LDA predicts that CdCl2-type NiI2 (R-3m) (remark: not the ground state) has a largest on-site spin moment of 1.133 Bohr magnetons. Experimentally, it has an ordered moment of 1.6 μB (for Ni, 4.2 K, neutron diffraction).
PBE predicts that rock salt ZrN (Fm-3m) (+3% (001) biaxial strain, out-of-plane dimension fixed) (remark: without LO-TO splitting) has an ω_max(Γ) of 464 cm^-1.
PBEsol gives wurtzite ZnS a lowest zone-center optical phonon frequency (negative if imaginary) of 69.03 cm^-1 and a direction-averaged optical dielectric constant of 5.992. Measurements on ZnS (phase not stated) find an electronic permittivity of 5.14 (298 K).
PBE predicts that tetragonal In7Co2Dy (I4/mmm) has a cell parameter a of 4.503 Å and a unit-cell edge length c of 21.65 Å.
PBE gives tetragonal SnCdTl2Te4 (I-42m) (lattice fixed to that of Tl2CdGeTe4) an average nearest-neighbour interatomic distance of 3.019 Å and an average distance from the Sn site to its 4 nearest neighbors of 2.812 Å.
r2SCAN gives orthorhombic TaCu3As2I2 (Cmm2) ((010) plane strained biaxially by -1.5%) an average electron effective mass of 0.87 m_0.
PBE gives orthorhombic WHfO4 (Cmmm) an average volume per atom of 12 Å3/atom.
PBEsol predicts that Zr2N (P42/mnm) has a formation energy of -1.5 eV per atom.
PBEsol gives trigonal SiGe (P3m1) (uniaxially strained by +2% along [0001]) a lowest zone-center optical phonon frequency (negative if imaginary) of 64.43 cm^-1.
PBEsol gives Cu2SiP2 (Pmmm) a mean density of states in a window of roughly ±0.2 eV centred on EF of 0.406 states/eV per atom.
PBEsol gives orthorhombic Ti2N2S (Cmc2_1) (at 8 GPa) a computed band gap Eg of 0.0 eV.
PBE gives monoclinic Ge3Si13 (Pm) ((001) plane strained biaxially by -1.5%) an average volume per atom of 21 Å3/atom.
PBEsol gives monoclinic Zn2MnO3 (Cm) (lattice fixed to that of CoZn2O3) (remark: doubtful) a largest on-site spin moment of 4.167 Bohr magnetons.
LDA gives SnTeO4 (Cmmm) a hole eff. mass (directional harmonic avg.) of 0.615 m_0.
PBEsol predicts that cubic Ru5Ti3 (Im-3m) (lattice fixed to that of Ti3Fe5) has a net spin moment of 0.1 μB/atom.
LDA gives hexagonal Cd2Y (P6/mmm) a mean density of states in a window of roughly ±0.2 eV centred on EF of 0.725 states/eV per atom and a mean Fermi velocity ⟨vF⟩ of 5.303 10⁵ m/s.
WC gives orthorhombic CoSi2 (Cmce) a computed band gap Eg of 0.0 eV.
r2SCAN predicts that RbNaH2O2 (Pm) has a lowest zone-center optical phonon frequency (negative if imaginary) of 70.00 cm^-1.
r2SCAN predicts that Al2Nb (P6/mmm) (on the lattice of Al2Mo) has a mean density of states in a window of roughly ±0.2 eV centred on EF of 0.506 states/eV per atom and a mean Fermi velocity ⟨vF⟩ of 4.972 10⁵ m/s.
PBE0@PBE gives W4Se7Te (P3m1) (-1.5% biaxial strain in the (0001) plane) a computed band gap Eg of 1.8 eV.
SevenNet-0 (machine-learned potential) gives Na2IrO3 (C2/m) (-4.5% biaxial strain in the (001) plane) an elastic strain energy of 26.26 meV/atom and an average in-plane stress (tensile positive) of -7.962 GPa.
PBE predicts that beta-Ge3N4 (P63/m) (+2% uniaxial strain along [0001]) has an average lateral strain of -0.391 %.
MACE-MPA-0 (machine-learned potential) gives tetragonal Hg4SeTe3 (P-4m2) a single-crystal elastic constant C44 of 20.59 GPa, a VRH Poisson's ratio of 0.333, an aggregate compressional wave velocity VP of 2.752 km s⁻¹, a transverse sound velocity vt of the polycrystalline aggregate of 1.377 km s⁻¹ and a θD^el of 139.9 K.
MACE-MPA-0 (machine-learned potential) predicts that antiperovskite PdFe3N ((001) plane strained biaxially by +3%) has an elastic strain energy of 14.28 meV/atom and an average in-plane stress (tensile positive) of 6.451 GPa.
PBEsol predicts that tetragonal TiZrPb2O6 (P4mm) (+1.5% [100] uniaxial strain, lateral dimensions fixed) (remark: doubtful) has a hole eff. mass (directional harmonic avg.) of 0.513 m_0.
CHGNet 0.3.0 (machine-learned potential) predicts that tetragonal Zr2BaSrO6 (P4/mmm) has a lowest zone-center optical phonon frequency (negative if imaginary) of -97.39 cm^-1.
PBE predicts that C11b MoSi2 has a lowest zone-center optical phonon frequency (negative if imaginary) of 267.0 cm^-1.
CHGNet 0.3.0 (machine-learned potential) gives rhombohedral Co3TeO6 (R3) (remark: not the ground state) an average volume per atom of 11 Å3/atom. When Co3TeO6 (C2/c) is measured, the volume is 11.28 Å³/atom (292 K, diffraction).
rVV10 predicts that trigonal CrS2 (P-3m1) has a density of 3.634 g cm⁻³, an average nearest-neighbour interatomic distance of 2.370 Å, a cell parameter a of 3.372 Å, a unit-cell edge length c of 5.388 Å and an average distance from the S site to its 3 nearest neighbors of 2.370 Å.
PBE predicts that HfWO5 (Pmn21) (-2% biaxial strain in the (010) plane) has an average volume per atom of 14 Å3/atom.
PBEsol predicts that Pb2TiHfO6 (Amm2) (at 6 GPa) has a cell parameter a of 3.979 Å, a b-axis length of 7.911 Å, a unit-cell edge length c of 8.069 Å, a density of 9.633 g cm⁻³, an average nearest-neighbour interatomic distance of 2.041 Å and a smallest first-neighbour distance of oxygen of 1.803 Å.
PBEsol gives cubic AlRuBi2O6 (Fm-3m) (at 2 GPa) (remark: doubtful) a largest on-site spin moment of 0.399 Bohr magnetons.